DFT results

TiPtPd2 in P4/mmm, no. 123, on the lattice of HfPtPd2 by GGA-PBEsol → bulk resistivity at room temperature 15 μΩ-cm
TiWCN in Pmn21 by r²SCAN (remark: doubtful) → bulk resistivity at room temperature 98 μΩ-cm
MgAgNiAl in F-43m, no. 216 by r²SCAN → bulk resistivity at room temperature 6 μΩ-cm
Ti6CN5 in P-3m1, no. 164 by GGA-PBEsol → bulk resistivity at room temperature 17 μΩ-cm
Nb2AlMo in P4/mmm, no. 123 by r²SCAN → bulk resistivity at room temperature 37 μΩ-cm
ZrNbVW in F-43m, no. 216 by r²SCAN → bulk resistivity at room temperature 36 μΩ-cm
Sc3IrIn2Al3 in P-62m by GGA-PBEsol → bulk resistivity at room temperature 26 μΩ-cm
YCu2In in Fm-3m, no. 225, on the lattice of HfCu2In by r²SCAN → bulk resistivity at room temperature 11 μΩ-cm
MgTiGa6 in P4/mmm, no. 123 by GGA-PBEsol → bulk resistivity at room temperature 21 μΩ-cm
CuNi4Zn5 in P4/mmm, no. 123 by GGA-PBEsol → bulk resistivity at room temperature 5 μΩ-cm
Nb6TaAl in Cmmm, no. 65 by GGA-PBEsol → bulk resistivity at room temperature 56 μΩ-cm
ZrTi3Ag4 in P4mm, no. 99 by r²SCAN → bulk resistivity at room temperature 22 μΩ-cm
Ti4AuSnC2 in P-6m2, no. 187 by GGA-PBEsol → bulk resistivity at room temperature 44 μΩ-cm
rhodium monophosphide (RhP) in Pnma, no. 62 by r²SCAN → bulk resistivity at room temperature 66 μΩ-cm
AgTaWMo in Cmm2, no. 35 by GGA-PBEsol → bulk resistivity at room temperature 20 μΩ-cm
RuRhGa2 in P4/mmm, no. 123 by GGA-PBEsol → bulk resistivity at room temperature 6 μΩ-cm
Nb3TiCN2 in Imm2, no. 44 by r²SCAN → bulk resistivity at room temperature 66 μΩ-cm
TaNb2HfN4 in Pmm2, no. 25, on the lattice of TaNb2VN4 by GGA-PBEsol → bulk resistivity at room temperature 19 μΩ-cm
Ca2AgZn3 in R-3m by GGA-PBEsol → bulk resistivity at room temperature 14 μΩ-cm
trigonal barium silicide in P-3m1, no. 164, at 6 GPa by GGA-PBEsol → bulk resistivity at room temperature 23 μΩ-cm
Y2ScRh3 in P4/mmm by GGA-PBEsol → bulk resistivity at room temperature 6 μΩ-cm
TaNbWMo in P4mm by GGA-PBEsol → bulk resistivity at room temperature 4 μΩ-cm
LaNi2P2 in I4/mmm, no. 139 by GGA-PBEsol → bulk resistivity at room temperature 23 μΩ-cm [measured: resistivity = 152 μΩ cm (polycrystal, 300 K, four-probe ac)]
Zr5RuAl4 in P4/mmm, no. 123 by GGA-PBEsol → bulk resistivity at room temperature 62 μΩ-cm